PET-OMat-S (machine-learned potential) run on B2CTe (I-42d), at 5 GPa finished: volume = 11.3 Å³ per atom
EAM (force field) run on CoFe3Cu (P2/m) finished: volume = 11.7 Å³ per atom
r2SCAN+D3(BJ) run on PdCu2 (C2/m) finished: volume = 12.4 Å³ per atom
r2SCAN+SOC run on MoTaNbAl9 (Fmm2) finished: volume = 15.4 Å³ per atom
HSE06+D3(BJ) run on ZrTe2 (R-3m) finished: volume = 28.3 Å³ per atom
r2SCAN+rVV10 run on Co5IrNi2Si4 (I-42m) finished: volume = 12.2 Å³ per atom
MS-PBEl run on SrCO3 (R3m) finished: volume = 13.7 Å³ per atom; vs experimental value: SrCO3 (Pnma): volume 12.95 Å³/atom (diffraction)
rVV10 run on Y2O2BrI (P4mm) finished: volume = 22.4 Å³ per atom
HSE06 run on TiNbC2 (R3m) finished: volume = 10.8 Å³ per atom
MS-B86bl run on KRbLaSbSe4 (P2/m) finished: volume = 33.1 Å³ per atom
HSE12s run on TaNbCo3Cu (R3m) finished: volume = 12.8 Å³ per atom
HSE06 run on SiSn (Pmma), at 2 GPa finished: volume = 26.1 Å³ per atom
PBEsol run on NiRh3Al8 (Pm-3m) finished: volume = 16.0 Å³ per atom
PBEsol run on ZnSiN2 (I-42d), +0.5% biaxial strain in the (001) plane finished: volume = 10.3 Å³ per atom
LDA run on 3R-AgInO2, +1.2% uniaxial strain along [1-100] finished: volume = 14.4 Å³ per atom; vs experimental value: unstrained AgInO2 (R-3m): volume 14.63 Å³/atom (diffraction)
AM05 run on Rb2SnF2Cl4 (C2/m) finished: volume = 26.2 Å³ per atom
LDA run on Ag3PS4 (I-42m) finished: volume = 20.4 Å³ per atom; vs experimental value: Ag3PS4 (Pmn21): volume 21.32 Å³/atom (diffraction)
r2SCANh+SOC run on Pb3CdS2Se2 (R3m), -1.5% uniaxial strain along [11-20] finished: volume = 26.0 Å³ per atom
PET-OMAD-S (machine-learned potential) run on ScNi2Si2 (I4/mmm) finished: volume = 13.6 Å³ per atom
BEEF-vdW run on CsLiMgO2 (C2/m) finished: volume = 16.2 Å³ per atom
r2SCAN run on Hg2Zn3SSe4 (R3m) finished: volume = 24.6 Å³ per atom
PET-MAD-S 1.6 (machine-learned potential) run on rock-salt ZnO (Fm-3m), +1.5% uniaxial strain along [001] finished: volume = 9.7 Å³ per atom; vs experimental value: unstrained ZnO (P63mc): volume 11.90 Å³/atom (293 K, diffraction)
PBEsol run on Ca2Rh2Zn (Immm) finished: volume = 19.6 Å³ per atom
r2SCAN+D3(BJ) run on ZrS3 (P21/m), -1.2% biaxial strain in the (001) plane finished: volume = 20.4 Å³ per atom
r2SCAN run on scheelite-type ScVO4 (I41/a), +1.5% biaxial strain in the (001) plane finished: volume = 10.6 Å³ per atom; vs experimental value: unstrained ScVO4 (I41/amd): volume 11.79 Å³/atom (296 K, diffraction)
PET-OMat-S (machine-learned potential) run on Y2FeNi (P4/mmm) finished: volume = 18.8 Å³ per atom
HISS run on MgCa3O4 (P-43m) finished: volume = 16.0 Å³ per atom
PBEsol run on In4Se3 (R-3m) finished: volume = 25.4 Å³ per atom
PET-MAD-S 1.6 (machine-learned potential) run on Cu3Al5 (Cmm2) finished: volume = 13.9 Å³ per atom
HISS run on YAl3O6 (R3), +1.5% uniaxial strain along [0001] finished: volume = 9.6 Å³ per atom
HSE06 run on Cr2GaB (P63/mmc) finished: volume = 11.1 Å³ per atom
r2SCAN run on SnGeSSe (Pmmn), at 0.5 GPa (remark: doubtful: it relaxed to a cell whose proportions differ from the given one's by over 8%) finished: volume = 24.6 Å³ per atom